{"formula": "Ni3Sb", "sg": "I4/mmm", "xc": "GGA-PBEsol", "cell volume per atom [Å³/atom]": 12, "expt.": "Ni3Sb (Pmmn): volume 13.02 Å³/atom (diffraction)"}
{"formula": "L10 PtPd", "sg": "P4/mmm", "xc": "MACE-MPA-0 (machine-learned potential)", "cell volume per atom [Å³/atom]": 16}
{"formula": "TaNb2W3", "sg": "P4/mmm", "xc": "optB88-vdW", "near-Fermi-level density of states (DOS, window half-width ≈ 0.4 eV) [states/eV per atom]": 0.731}
{"formula": "BaSe3", "sg": "P4/mbm", "xc": "rev-vdW-DF2", "directional harmonic mean hole mass ⟨1/m_h*⟩⁻¹ [m₀]": 0.575, "Hill shear modulus [GPa]": 26.96, "Young's modulus (Voigt–Reuss–Hill average) [GPa]": 67.35, "relative total energy (P-421m phase taken as zero) [meV atom⁻¹]": 45.71, "ν_H": 0.249}
{"formula": "YSi2TaO8", "sg": "I-4m2", "xc": "r²SCAN", "calculated density [g/cm^3]": 5.707, "mean nearest-neighbour (NN) spacing [Å]": 1.715, "length of lattice vector a [Å]": 6.671, "c [Å]": 5.938, "Si-site bond length averaged over the 4 nearest neighbours [Å]": 1.628}
{"formula": "In2AlP2As", "sg": "P-3m1", "case": "same cell size and shape as In2AlP2Sb", "xc": "GGA-PBEsol", "near-Fermi-level density of states (DOS, window half-width ≈ 0.2 eV) [states/eV per atom]": 0.476}
{"formula": "Zr3VRu4", "sg": "Im-3m", "xc": "GGA-PBEsol", "cell volume per atom [Å³/atom]": 16}
{"formula": "AuPd", "sg": "Pmma", "case": "on the lattice of AuAg", "xc": "LDA", "near-Fermi-level density of states (DOS, window half-width ≈ 0.4 eV) [states/eV per atom]": 0.980}
{"formula": "AgAu2InSb2", "sg": "P-4m2", "xc": "AM05", "near-Fermi-level density of states (DOS, window half-width ≈ 0.2 eV) [states/eV per atom]": 0.334}
{"formula": "Na4OBrI", "sg": "I4mm", "xc": "SevenNet-l3i5 (machine-learned potential)", "lowest optical-branch frequency at the BZ center (negative for an imaginary mode) [1/cm]": 55.98}
{"formula": "GaAl4N2As3", "sg": "R3m", "xc": "r²SCAN", "cell volume per atom [Å³/atom]": 17}
{"formula": "BaCa", "sg": "Fd-3m", "case": "same cell size and shape as BaSr", "xc": "r²SCAN", "remark": "doubtful: two programs disagree under PBEsol", "resistivity ρ at 300 K [micro-ohm cm]": 59}
{"formula": "Ga5P2Sb3", "sg": "I-4m2", "case": "same cell size and shape as Al5P2Sb3", "xc": "HISS", "theoretical bandgap energy [eV]": 1.1, "expt.": "GaP0.40Sb0.60 (alloy, zinc blende, F-43m): band gap 1.04 eV (film, 300 K, spectroscopic ellipsometry)"}
{"formula": "Au2ZnSnS3Te", "sg": "Cm", "xc": "PET-MAD-S 1.6 (machine-learned potential)", "bulk modulus B [GPa]": 45}
{"formula": "CaCd5", "sg": "P6/mmm", "xc": "PET-OMAD-S (machine-learned potential)", "bulk modulus B [GPa]": 54}
{"formula": "Cs2PtF4Cl2", "sg": "I4/mmm", "xc": "GGA-PBEsol", "ε(0)": 7}
{"formula": "Ni2CuAl", "sg": "I4/mmm", "xc": "GGA-PBEsol", "Debye temperature (elastic) [K]": 480.4}
{"formula": "Hf4RhCd", "sg": "P4/mmm", "case": "on the lattice of Hf4RhIn", "xc": "GGA-PBEsol", "ρ_ph(300 K) in the ab plane [micro-ohm cm]": 28.21, "phonon-limited resistivity along the c axis at room temperature [micro-ohm cm]": 79.40, "λ_e-ph": 0.422, "electronic MFP λ_e (T = 300 K) [nm]": 5.358}
{"formula": "VSe", "sg": "P63/mmc", "case": "under biaxial strain of -0.8% in the (0001) plane", "xc": "HSE", "remark": "not the ground state", "net magnetization [μB per atom]": 1.5}
{"formula": "CsNa5Bi2", "sg": "P3m1", "xc": "r²SCAN", "cell volume per atom [Å³/atom]": 37}
{"formula": "NbMo2Al9", "sg": "Fmmm", "xc": "HSE", "near-Fermi-level density of states (DOS, window half-width ≈ 0.4 eV) [states/eV per atom]": 0.331, "maximum phonon frequency at Γ (simulation cell) [1/cm]": 411.5}
{"formula": "ZnSnCl6", "sg": "R-3", "xc": "GGA-PBEsol", "bulk modulus B [GPa]": 29}
{"formula": "Pt4Pd3Si", "sg": "I4/mmm", "xc": "GGA-PBEsol", "E_f [eV/atom]": -0.3}
{"formula": "SrO", "sg": "P42/mnm", "case": "same cell size and shape as BaO", "xc": "GGA-PBEsol", "lowest optical-branch frequency at the BZ center (negative for an imaginary mode) [1/cm]": 64.44}